Computed values

crystal	symmetry	system	method	remark	calculated bandgap energy [eV]	experiment
GeP2O6F2	P-3	-	DD-r2SCANH	-	10.02	-
β-V2O5	P21/m	+3% uniaxial strain along [010], other dimensions held	rev-vdW-DF2	-	1.29	unstrained V2O5 (Pmmn): band gap = 2.3 eV
NaHSe	P2$_{1}$/m, #11	-	HSE	-	3.51	-
Cu$_{2}$ScZrSi$_{2}$	P2$_{1}$/m, #11	-	SG4	-	0.00	-
HgZn$_{2}$S$_{2}$Te	Cm, #8	at the lattice parameters of Cd$_{2}$HgS$_{2}$Te	CAM-B3LYP	-	3.42	-
Sn$_{3}$AgNi$_{3}$	Cm, #8	-	HSE	-	0.00	-
ZnTe	R3m, #160	-	GGA-PBEsol	-	1.26	ZnTe (cubic, F-43m): band gap = 2.25 eV (300 K)
Zn$_{12}$Cr	Im$\bar{3}$, #204	-	HSE	not the ground state	0.00	-
V$_{2}$MnBaAgNaO$_{8}$	P3m1, #156	-	GGA-PBEsol	-	1.02	-
HgCd$_{5}$S$_{3}$Se$_{3}$	P3m1, #156	-	r²SCAN	-	0.74	-
Lu2RhCuGe4	Amm2	-	r²SCAN	-	0.00	-
Sn$_{2}$Hf$_{3}$S$_{3}$Se$_{7}$	P3m1, #156	-	HSE	-	1.26	-
WMo2Te6	C2/m	+2.4% biaxial strain in the (001) plane, other dimensions held	HISS	-	0.00	-
BiFeCu	P4/nmm, #129	+0.8% [001] uniaxial strain	GGA-PBEsol	-	0.00	-
ZnBe$_{4}$Te$_{5}$	I$\bar{4}$m2, #119	-	HSE	-	2.65	-
SnAg$_{2}$SrSe$_{4}$	I$\bar{4}$2m, #121	-	HSE	doubtful	0.35	-
C$_{18}$H$_{10}$Cl$_{2}$O$_{2}$S$_{2}$	P$\bar{1}$, #2	+0.75% [100] uniaxial strain	HSE06+D3	-	2.07	unstrained C18H10Cl2O2S2 (P-1): optical gap = 2.08 eV (295 K, optical spectroscopy)
WZnPb$_{2}$O$_{6}$	Fm$\bar{3}$m, #225	at the lattice parameters of Ba$_{2}$ZnWO$_{6}$	HSE06@PBE	-	3.85	-
PtCuAl3	I4mm	-	r²SCAN	-	0.00	-
Zr$_{4}$MoHfN$_{6}$	Pm, #6	+1.2% [001] uniaxial strain	r²SCAN	-	0.00	-
CTe$_{2}$	P4$_{2}$/mnm, #136	at a pressure of 1.5 GPa	PBEsol+D3(BJ)	-	0.00	-
La2FeIr4Ge3	P-4m2	-	GGA-PBEsol	not the ground state	0.00	-
Be$_{2}$AsN$_{3}$	Cmc2$_{1}$, #36	at the lattice parameters of Be$_{2}$PN$_{3}$	DD-RSH-CAM	-	6.28	-
Zn$_{3}$Sc$_{2}$Si	Fmmm, #69	-	HISS	-	0.00	-
BiSeI	P21/m	+1% biaxial strain in the (100) plane	DD-RSH-CAM	-	1.93	unstrained BiSeI (Pnma): band gap = 1.29 eV (powder, diffuse reflectance)
SnBr$_{2}$I$_{2}$	C2/c, #15	at a pressure of 2 GPa	MS1	-	2.16	-
Ta7V	Pmmm	-0.8% biaxial strain in the (100) plane	GGA-PBEsol	-	0.00	-
A15 SnNb$_{3}$	Pm$\bar{3}$n, #223	-1% biaxial strain parallel to (110)	r²SCAN	-	0.00	unstrained SnNb3 (A15, Pm-3n): band gap = 0 eV (a metal, no gap)
Li$_{10}$SiP$_{2}$Se$_{12}$	P4$_{2}$mc, #105	-1% [100] uniaxial strain	HISS	-	2.87	-
Ni$_{4}$TaZrTe$_{6}$	Pm, #6	-	optB88-vdW	-	0.00	-
PbRbCl$_{3}$	R$\bar{3}$c, #167	at the lattice parameters of RbPbBr$_{3}$	DD-RSH-CAM	-	4.79	-
C6H16I2N2Pd	C2/c	at 3 GPa	r2SCAN+rVV10	-	1.89	-